Simulation summary

trigonal Ge2V2Te5 [P-3m1, trigonal]; DFT-PBEsol; mass density 6.587 g/cm^3; average nearest-neighbor distance 2.792 Å; lattice parameter along the a axis 3.974 Å; unit-cell edge length c 16.32 Å; ⟨d⟩ from the V site to its 6 NNs 2.769 Å
tetragonal LaNaOS [P4/nmm, tetragonal]; DFT-PBEsol; mass density 4.502 g/cm^3; average nearest-neighbor distance 2.545 Å; lattice parameter along the a axis 4.073 Å; unit-cell edge length c 9.336 Å; ⟨d⟩ from the Na site to its 8 NNs 2.804 Å
tetragonal ordered Sn0.5Ge1.5Pb [I-4m2, tetragonal]; DFT-PBE; mass density 6.438 g/cm^3; average nearest-neighbor distance 2.747 Å; lattice parameter along the a axis 4.497 Å; unit-cell edge length c 19.16 Å; ⟨d⟩ from the Pb site to its 4 NNs 2.778 Å
tetragonal BaSrHfPbO6 [P42/mmc, tetragonal]; DFT-PBEsol; mass density 7.991 g/cm^3; average nearest-neighbor distance 2.244 Å; lattice parameter along the a axis 5.915 Å; unit-cell edge length c 8.395 Å; ⟨d⟩ from the Pb site to its 6 NNs 2.124 Å
BaSrZr2O6 [Fm-3m]; DFT-PBE; mass density 5.631 g/cm^3; average nearest-neighbor distance 2.275 Å; lattice parameter along the a axis 8.405 Å; ⟨d⟩ from the Zr site to its 6 NNs 2.101 Å
cubic PtAu7 [Fm-3m, cubic]; DFT-PBE; mass density 18.55 g/cm^3; average nearest-neighbor distance 2.920 Å; lattice parameter along the a axis 8.260 Å; ⟨d⟩ from the Pt site to its 12 NNs 2.920 Å
orthorhombic AlScO3 [Pnma, orthorhombic]; DFT-PBEsol; mass density 3.828 g/cm^3; average nearest-neighbor distance 1.847 Å; lattice parameter along the a axis 5.109 Å; b 8.003 Å; unit-cell edge length c 5.090 Å; ⟨d⟩ from the Al site to its 8 NNs 2.350 Å; vs experiment: density = 4.28 g/cm³ (perovskite), a = 5.232, b = 7.204, c = 4.937 Å (diffraction, on the paper's own axes)
rhombohedral ordered Mg0.5Zn0.5Te [R3m, rhombohedral]; DFT-PBEsol; mass density 4.685 g/cm^3; average nearest-neighbor distance 2.669 Å; lattice parameter along the a axis 4.404 Å; unit-cell edge length c 21.84 Å; ⟨d⟩ from the Te site to its 4 NNs 2.709 Å
orthorhombic NbTiSiGe [Pmm2, orthorhombic]; DFT-PBEsol; mass density 6.500 g/cm^3; average nearest-neighbor distance 2.598 Å; lattice parameter along the a axis 3.578 Å; b 3.766 Å; unit-cell edge length c 4.579 Å; ⟨d⟩ from the Nb site to its 12 NNs 2.822 Å
cubic Sc3PbC [Pm-3m, cubic], (001) plane strained biaxially by +1.5%; DFT-PBE; mass density 6.052 g/cm^3; average nearest-neighbor distance 2.481 Å; shortest Sc nearest-neighbour distance 2.267 Å; distance from Sc to its farthest first-shell neighbor 2.314 Å; strain perpendicular to the (001) plane -0.573 %
LuSbO3 [R-3]; DFT-r2SCAN; mass density 7.546 g/cm^3; average nearest-neighbor distance 2.056 Å; lattice parameter along the a axis 5.974 Å; unit-cell edge length c 14.73 Å; ⟨d⟩ from the Lu site to its 6 NNs 2.256 Å
trigonal AgSbSe2 [P3m1, trigonal]; DFT-PBE; mass density 5.196 g/cm^3; average nearest-neighbor distance 2.636 Å; lattice parameter along the a axis 4.758 Å; unit-cell edge length c 6.316 Å; ⟨d⟩ from the Ag site to its 4 NNs 2.776 Å; vs experiment: AgSbSe2 (halite, Fm-3m): density = 6.6 g/cm³
rhombohedral TaV2MoS6 [R3, rhombohedral]; DFT-PBE (remark: not the ground state); mass density 5.571 g/cm^3; average nearest-neighbor distance 2.393 Å; lattice parameter along the a axis 5.846 Å; unit-cell edge length c 17.26 Å; ⟨d⟩ from the S site to its 4 NNs 2.427 Å
tetragonal NaGaS2 [I4/mcm, tetragonal]; DFT-PBEsol; mass density 3.305 g/cm^3; average nearest-neighbor distance 2.503 Å; lattice parameter along the a axis 7.182 Å; unit-cell edge length c 6.111 Å
BaCaHf2O6 [P4/mmm]; DFT-PBE; mass density 7.316 g/cm^3; average nearest-neighbor distance 2.245 Å; lattice parameter along the a axis 5.874 Å; unit-cell edge length c 4.147 Å; ⟨d⟩ from the Hf site to its 6 NNs 2.076 Å
orthorhombic IrCu3 [Cmmm, orthorhombic]; DFT-PBEsol; mass density 12.98 g/cm^3; average nearest-neighbor distance 2.579 Å; lattice parameter along the a axis 5.219 Å; b 7.223 Å; unit-cell edge length c 2.598 Å; ⟨d⟩ from the Ir site to its 12 NNs 2.587 Å
trigonal SrCd2Sb2 [P-3m1, trigonal]; DFT-PBEsol; mass density 6.222 g/cm^3; average nearest-neighbor distance 2.960 Å; lattice parameter along the a axis 4.706 Å; unit-cell edge length c 7.737 Å; ⟨d⟩ from the Sb site to its 7 NNs 3.080 Å; vs experiment: a = 4.709, c = 7.822 Å (diffraction)
trigonal Cd2MgS2Se [P3m1, trigonal]; DFT-PBE; mass density 4.125 g/cm^3; average nearest-neighbor distance 2.557 Å; lattice parameter along the a axis 4.202 Å; unit-cell edge length c 10.33 Å; ⟨d⟩ from the Mg site to its 4 NNs 2.541 Å
orthorhombic ordered Ba0.5Sr0.5TaO3 [Amm2, orthorhombic]; DFT-PBE; mass density 8.296 g/cm^3; average nearest-neighbor distance 2.183 Å; lattice parameter along the a axis 7.784 Å; b 3.193 Å; unit-cell edge length c 11.00 Å; ⟨d⟩ from the Ta site to its 6 NNs 2.081 Å
CrRe2O9 [P4/mmm]; DFT-PBEsol; mass density 6.128 g/cm^3; average nearest-neighbor distance 1.846 Å; lattice parameter along the a axis 3.720 Å; unit-cell edge length c 11.13 Å; ⟨d⟩ from the Cr site to its 6 NNs 1.856 Å
rhombohedral NiRhCo2 [R-3m, rhombohedral]; DFT-PBEsol; mass density 10.14 g/cm^3; average nearest-neighbor distance 2.474 Å; lattice parameter along the a axis 2.544 Å; unit-cell edge length c 24.50 Å; ⟨d⟩ from the Ni site to its 12 NNs 2.498 Å
rhombohedral ordered Mg0.2Cd0.8O [R3m, rhombohedral]; DFT-PBE; mass density 5.730 g/cm^3; average nearest-neighbor distance 2.154 Å; lattice parameter along the a axis 3.547 Å; unit-cell edge length c 44.21 Å; ⟨d⟩ from the Cd site to its 4 NNs 2.215 Å
Zr2CSn MAX phase; DFT-PBE; mass density 7.159 g/cm^3; average nearest-neighbor distance 2.515 Å; lattice parameter along the a axis 3.380 Å; unit-cell edge length c 14.68 Å; ⟨d⟩ from the Zr site to its 3 NNs 2.315 Å; vs experiment: density = 7.2 g/cm³ (theoretical density from lattice parameters), a = 3.358 Å (powder)
rhombohedral ordered Cd0.5Zn0.5Te [R3m, rhombohedral]; DFT-PBEsol; mass density 5.846 g/cm^3; average nearest-neighbor distance 2.670 Å; lattice parameter along the a axis 4.420 Å; unit-cell edge length c 21.80 Å; ⟨d⟩ from the Zn site to its 4 NNs 2.661 Å
tetragonal GeOSe [P4/nmm, tetragonal]; DFT-PBEsol; mass density 4.927 g/cm^3; average nearest-neighbor distance 2.257 Å; lattice parameter along the a axis 3.565 Å; unit-cell edge length c 8.888 Å; ⟨d⟩ from the Ge site to its 4 NNs 2.069 Å
trigonal ordered MoS0.5Se1.5 [P3m1, trigonal]; PBE+D3(BJ); mass density 6.686 g/cm^3; average nearest-neighbor distance 2.486 Å; lattice parameter along the a axis 3.244 Å; unit-cell edge length c 12.56 Å; ⟨d⟩ from the Mo site to its 6 NNs 2.496 Å
perovskite KMgF3; DFT-PBEsol; mass density 3.143 g/cm^3; average nearest-neighbor distance 2.161 Å; lattice parameter along the a axis 3.992 Å; ⟨d⟩ from the Mg site to its 6 NNs 1.996 Å; vs experiment: density = 3.15 g/cm³ (perovskite), a = 4.01 Å (perovskite, cubic perovskite cell)
hexagonal Ni3CuSn2 [P-6m2, hexagonal]; DFT-PBE; mass density 9.127 g/cm^3; average nearest-neighbor distance 2.555 Å; lattice parameter along the a axis 4.323 Å; unit-cell edge length c 5.362 Å; ⟨d⟩ from the Sn site to its 11 NNs 2.714 Å
monoclinic Na3Fe3GeO8 [P2/m, monoclinic]; DFT-PBEsol; mass density 4.492 g/cm^3; average nearest-neighbor distance 2.014 Å; lattice parameter along the a axis 5.133 Å; b 5.833 Å; unit-cell edge length c 5.664 Å; lattice parameter β (conventional cell) 107.7 degrees
rhombohedral TiTa3 [R-3m, rhombohedral]; DFT-PBEsol; mass density 14.13 g/cm^3; average nearest-neighbor distance 2.820 Å; lattice parameter along the a axis 9.233 Å; unit-cell edge length c 2.820 Å; ⟨d⟩ from the Ta site to its 8 NNs 2.825 Å
tetragonal YSi2TaO8 [I-4m2, tetragonal]; DFT-PBEsol; mass density 5.721 g/cm^3; average nearest-neighbor distance 1.720 Å; lattice parameter along the a axis 6.665 Å; unit-cell edge length c 5.934 Å; ⟨d⟩ from the Y site to its 8 NNs 2.277 Å
Li16Ta2N8O [R-3]; DFT-PBE; mass density 3.795 g/cm^3; average nearest-neighbor distance 2.010 Å; lattice parameter along the a axis 5.980 Å; unit-cell edge length c 25.47 Å; ⟨d⟩ from the Ta site to its 4 NNs 1.967 Å